DFT results

Formula	Symmetry	Case	Method	Volume [Å^3/atom]	measured
CoCaLiF6	C2/c	-	r2SCAN+U	12	-
LiFe2O3	P21	-	r2SCAN	11	-
TaCuS2	R3m	-	r2SCAN	16	-
AlNi2LiO6	P-31m	non-spin-polarized	r2SCAN	10	-
MnRbP	P4/nmm	-	r2SCAN	25	-
EuSiF6	P42/mcm	-	r2SCAN+rVV10	12	-
WI2Cl4	Cm	-	HSEsol	32	-
full-Heusler SnMnRh2	-	-	r2SCAN+rVV10	15	volume = 15.27 Å³/atom (diffraction)